MnRhSbO6 (C2/c)
functional: r²SCAN+U
volume: 10.9 Å³/atom

KAg2SbS4 (I-42m)
functional: revTPSS
volume: 25.3 Å³/atom
lab value: volume = 25.01 Å³/atom (diffraction)

BaSr<sub>3</sub> (No. 71)
functional: r2SCAN
volume: 59.1 Å³/atom

hcp Tm (No. 194)
functional: r²SCAN+D3
volume: 29.9 Å³/atom
lab value: volume = 30.10 Å³/atom (diffraction)

Ba<sub>5</sub>Sr (No. 123)
functional: r2SCAN
volume: 65.8 Å³/atom

Rb<sub>2</sub>MgPaS<sub>4</sub> (No. 10)
functional: r²SCAN+rVV10
volume: 26.4 Å³/atom

Ag2NiCoF7 (Imma)
functional: r²SCAN+U
volume: 12.9 Å³/atom

CaBi(BO<sub>3</sub>)<sub>2</sub> (No. 148)
functional: r2SCAN
volume: 12.2 Å³/atom

RbK2U2S7 (Cmcm, #63)
functional: r²SCAN+rVV10
volume: 28.9 Å³/atom

Sc2Mg2C (R-3m)
functional: r2SCAN
volume: 20.1 Å³/atom

Cs6InS4 (P63mc)
functional: r²SCAN+rVV10
volume: 38.7 Å³/atom

spinel LiTi<sub>2</sub>O<sub>4</sub>
functional: HSE06+D3
volume: 10.3 Å³/atom
lab value: volume = 10.55 Å³/atom (diffraction)

Ca<sub>4</sub>AgZn<sub>2</sub> (No. 139)
functional: r2SCAN
volume: 28.3 Å³/atom

La<sub>20</sub>Fe<sub>8</sub>C<sub>12</sub>Te<sub>7</sub> (No. 225)
functional: r2SCAN
volume: 23.9 Å³/atom

La6TcCl10 (P1)
functional: r²SCAN+rVV10
volume: 29.3 Å³/atom

Cs<sub>2</sub>BiF<sub>6</sub> (No. 225)
functional: r2SCAN
volume: 22.6 Å³/atom

Ti2Ni2IrPtGa2 (Pm)
functional: r2SCAN
volume: 13.7 Å³/atom

Ba<sub>2</sub>P (No. 58)
functional: r²SCAN+rVV10
volume: 45.4 Å³/atom

Ba<sub>2</sub>MgAu (No. 160)
functional: r²SCAN+rVV10
volume: 41.3 Å³/atom

rock-salt SmS (No. 225), 4f electrons treated as valence
functional: PBEsol
volume: 23.1 Å³/atom
lab value: volume = 23.15 Å³/atom (diffraction)

Pu<sub>2</sub>N<sub>2</sub>Se (No. 164)
functional: r2SCAN
volume: 17.8 Å³/atom

Cs3AuCl (P21/m)
functional: r²SCAN+rVV10
volume: 54.1 Å³/atom

Ba<sub>12</sub>Pd<sub>6</sub>Sn (No. 204)
functional: r2SCAN
volume: 38.9 Å³/atom

MnOF<sub>2</sub> (No. 2)
functional: r²SCAN+U+rVV10
volume: 15.5 Å³/atom